Simulation summary

We ran DFT-PBEsol on BaPtGaSn2 in I4mm (remark: without LO-TO splitting) and found that its highest-frequency Γ mode without LO–TO splitting is 198 cm⁻¹. We ran DFT-PBEsol on CaAg2Sn in P4/mmm and found that its frequency of the lowest Γ-point optical mode (negative values denote imaginary frequencies) is 52.33 cm⁻¹. When Li2InGaTe4 in I-42m is calculated with DFT (r2SCAN), the density is 4.695 g/cm^3, the average nearest-neighbor distance is 2.687 Å, the a-axis lattice constant is 6.199 Å, the cell parameter along the c axis is 13.05 Å and the mean Li-site bond distance (CN = 4) is 2.735 Å. When InSnSb in P63mc is calculated with WC, the formation energy is -0.01 eV per atom. We ran SCAN+rVV10 on RbLi2SbBr6 in R-3 and found that its cell volume per atom is 33.2 A^3/atom. We ran rVV10 on MoGaOI4 in C2 and found that its density is 5.357 g/cm^3, its average nearest-neighbor distance is 2.625 Å, its a-axis lattice constant is 14.40 Å, its cell parameter along the b axis is 3.830 Å, its cell parameter along the c axis is 8.098 Å and its ∠(a, c) of the conventional cell is 106.8 degrees. We ran DFT (r2SCAN) on Ba2AlTaO6 in P4/mmm and found that its cell volume per atom is 12.9 A^3/atom. When Fe7NiN2 in I4/mmm is calculated with DFT (r2SCAN) (remark: without LO-TO splitting), the highest-frequency Γ mode without LO–TO splitting is 743 cm⁻¹. When In2PAs in C2/m is calculated with DFT (r2SCAN), the cell volume per atom is 27.4 A^3/atom. We ran WC on AgSn2 in Fm-3m (-1.6% biaxial strain in the (111) plane) (remark: doubtful) and found that its average vF is 10.60 10⁵ m/s. When KLiIn2Se4 in I-4 is calculated with DFT (r2SCAN) (remark: without LO-TO splitting), the highest-frequency Γ mode without LO–TO splitting is 219 cm⁻¹. We ran Tersoff (force field) on SiGe in P21 and found that its cell volume per atom is 19.8 A^3/atom. We ran rev-vdW-DF2 on Ca2SiTe4 in I-42m (remark: doubtful: it includes the strain energy of another functional's geometry) and found that its formation energy is -0.75 eV per atom. We ran DFT (LDA) on 2H-WSe2 in P63/mmc (+4.5% shear strain between [11-20] and [0001]) (remark: without LO-TO splitting) and found that its highest-frequency Γ mode without LO–TO splitting is 311 cm⁻¹. In experiments on unstrained WSe2 (P63/mmc), the highest zone-centre phonon is 310 cm⁻¹ (resonant Raman scattering). We ran DD-RSH-CAM on Be2Mg2Se3Te in R3m (uniaxial ε_[1-100] = +2%, ε⊥ = 0) and found that its calculated energy gap is 2.59 eV. When Cs2NaAsCl6 in Fm-3m is calculated with HSE06+BSE, the real part of the complex refractive index at 589 nm with excitonic effects is 2.088. We ran DSH on HfZr2GeO8 in Cmm2 and found that its calculated Eg (direct) is 5.210 eV. We ran DFT (r2SCAN) on Li2CdI4 in P-42m (+1.2% biaxial strain in the (001) plane) and found that its relative change in the (001) interplanar spacing is -1.593 %. When Ba2OsBiO6 in R-3 (at 1.5 gigapascals) is calculated with r2SCAN+rVV10 (remark: not the ground state), the cell volume per atom is 15.1 A^3/atom. We ran DFT (r2SCAN) on Al3GaO6 in Pc (uniaxial ε_[010] = +2%, ε⊥ = 0) and found that its frequency of the lowest Γ-point optical mode (negative values denote imaginary frequencies) is 164.6 cm⁻¹, its orientationally averaged electronic relative permittivity εr,∞ is 3.460 and its n_avg (long-wavelength limit, mean over directions) is 1.860. We ran DFT-PBEsol on Ba2AsP7 in P1 (remark: doubtful) and found that its static dielectric constant is 16.2. We ran DFT (r2SCAN) on Fe2InB2 in Cmmm (remark: not the ground state) and found that its frequency of the lowest Γ-point optical mode (negative values denote imaginary frequencies) is 108.0 cm⁻¹. We ran DFT (r2SCAN) on rhombohedral perovskite BiAlO3 ((11-20) biaxial strain, ε = +2.4%) (remark: doubtful: two programs disagree under PBEsol) and found that its static dielectric constant is 36.2. In the lab, unstrained BiAlO3 (rhombohedral, R3c) shows a static permittivity of 94.2 (ceramic, 298 K). We ran HSE06+D3(BJ) on TaNbTiSnS8 in P-1 (remark: doubtful: the cell and its end members may not have kept one structure) and found that its energy of mixing ΔE_mix (reference states: Nb2TiSnS8 and Ta2TiSnS8, both in space group P-1) is -1.983 meV/atom.